DFT results

Within r2SCAN+rVV10, PuTl₂Li₂Se₄ (C2/m) is found to have a maximum local spin magnetic moment μ_spin within a sphere of 4.24 μ_B.

VMg₃O₄ (Pm-3m) was studied in r2SCAN+U, where its maximum local spin magnetic moment μ_spin within a sphere equals 2.19 μ_B.

CrNaP₂O₇ (P2₁/c) was studied in r2SCAN+U, where its maximum local spin magnetic moment μ_spin within a sphere equals 2.41 μ_B, its mean spin-splitting energy over the uppermost 1 eV of the occupied bands equals 0.010 eV, its avg. spin splitting (CBM to CBM + 1 eV) equals 0.011 eV and its total energy of the lowest non-AM ordering minus that of the lowest AM ordering equals 0.1 meV per magnetic atom.

UNa₃Se₄ (Cmmm) was studied in r2SCAN+rVV10, where its maximum local spin magnetic moment μ_spin within a sphere equals 1.33 μ_B.

Within r²SCAN, Co₆ScGe₄ (P-6m2) is found to have a maximum local spin magnetic moment μ_spin within a sphere of 0.96 μ_B.

Within r²SCAN, PuB2 (P6/mmm) is found to have a maximum local spin magnetic moment μ_spin within a sphere of 4.21 μ_B.

LiAgTcBr6 (P-31c) was studied in r2SCAN+rVV10, where its maximum local spin magnetic moment μ_spin within a sphere equals 2.15 μ_B.

Within r2SCAN+U, Pa₂Mn₃O₈ (C2/m) is found to have a maximum local spin magnetic moment μ_spin within a sphere of 4.24 μ_B.

Sn₂V₃Ta₃ (Pmm2) was studied in r²SCAN, where its maximum local spin magnetic moment μ_spin within a sphere equals 1.06 μ_B.

CrInCoS₃ (P2₁/m) was studied in r²SCAN, where its maximum local spin magnetic moment μ_spin within a sphere equals 2.63 μ_B.

NpPbK₂S₄ (P2/m) was studied in r2SCAN+rVV10, where its maximum local spin magnetic moment μ_spin within a sphere equals 2.96 μ_B.

CoMn₃Nb₂ (P6₃/mmc) was studied in r²SCAN, where its maximum local spin magnetic moment μ_spin within a sphere equals 2.76 μ_B and its total energy of the lowest non-AM ordering minus that of the lowest AM ordering equals -72 meV per magnetic atom.

Within r²SCAN, IrRuCo (Cmcm) is found to have a maximum local spin magnetic moment μ_spin within a sphere of 1.93 μ_B.

Np₂LaRb₃O₉ (P-3m1) was studied in r2SCAN+U, where its maximum local spin magnetic moment μ_spin within a sphere equals 1.08 μ_B.

Al₄RhMn₃ (P2/m) was studied in r²SCAN, where its maximum local spin magnetic moment μ_spin within a sphere equals 3.11 μ_B.

IrK₂Br₄Cl₂ (C2/m) was studied in r2SCAN+rVV10, where its maximum local spin magnetic moment μ_spin within a sphere equals 0.51 μ_B.

Within r²SCAN, TiPaO₄ (P2/c) is found to have a maximum local spin magnetic moment μ_spin within a sphere of 0.46 μ_B.

Within r²SCAN, RuV (Pmma) is found to have a maximum local spin magnetic moment μ_spin within a sphere of 0.63 μ_B and a total energy of the lowest non-AM ordering minus that of the lowest AM ordering of -14 meV per magnetic atom.

Within r²SCAN, HfMnAs (Pnma) is found to have a maximum local spin magnetic moment μ_spin within a sphere of 2.92 μ_B, a mean spin-splitting energy over the uppermost 1 eV of the occupied bands of 0.078 eV, an avg. spin splitting (CBM to CBM + 1 eV) of 0.099 eV, a largest transport spin polarization of 30 % and a total energy of the lowest non-AM ordering minus that of the lowest AM ordering of 15 meV per magnetic atom.

Within r²SCAN, Ir₂CoNb (Amm2) is found to have a maximum local spin magnetic moment μ_spin within a sphere of 1.56 μ_B and a total energy of the lowest non-AM ordering minus that of the lowest AM ordering of -52 meV per magnetic atom.

IrCo₃La₂As₄ (P-4m2) was studied in r²SCAN, where its maximum local spin magnetic moment μ_spin within a sphere equals 1.41 μ_B.

Within r²SCAN, Sn₂NiTi₆ (P-62m) is found to have a maximum local spin magnetic moment μ_spin within a sphere of 0.80 μ_B.

UFeCsN₃ (P2₁/m) was studied in r²SCAN, where its maximum local spin magnetic moment μ_spin within a sphere equals 2.80 μ_B.

Lu (R-3m) was studied in r²SCAN, where its maximum local spin magnetic moment μ_spin within a sphere equals 0.25 μ_B.

Within r2SCAN+U, Mn₂Ni₃Li₅O₁₀ (P-1) is found to have a maximum local spin magnetic moment μ_spin within a sphere of 2.61 μ_B.

Measurements on OsInSr2O6 (P21/c) find an ordered moment of 1.77 μB (for Os, by neutron diffraction). Within r²SCAN, OsInSr₂O₆ (P2₁/c) is found to have a maximum local spin magnetic moment μ_spin within a sphere of 1.38 μ_B and a total energy of the lowest non-AM ordering minus that of the lowest AM ordering of -1.6 meV per magnetic atom.

AuPd₅Ti₆ (Immm) was studied in r²SCAN, where its maximum local spin magnetic moment μ_spin within a sphere equals 0.69 μ_B and its total energy of the lowest non-AM ordering minus that of the lowest AM ordering equals -17 meV per magnetic atom.

CrBr₂ (C2/m) was studied in r2SCAN+U+rVV10, where its maximum local spin magnetic moment μ_spin within a sphere equals 3.56 μ_B.

Ti2CuAl (P4/mmm) was studied in r²SCAN, where its maximum local spin magnetic moment μ_spin within a sphere equals 0.59 μ_B.

Within r2SCAN+rVV10, MnCa₂Sb₂ (Cmc2₁) is found to have a maximum local spin magnetic moment μ_spin within a sphere of 4.18 μ_B and a total energy of the lowest non-AM ordering minus that of the lowest AM ordering of -34 meV per magnetic atom.

In₂Rh₄CrMg (P4/mmm) was studied in r²SCAN, where its maximum local spin magnetic moment μ_spin within a sphere equals 3.04 μ_B.

Within r2SCAN+U+rVV10, VK₂Cl₄F₂ (C2/m) is found to have a maximum local spin magnetic moment μ_spin within a sphere of 0.74 μ_B.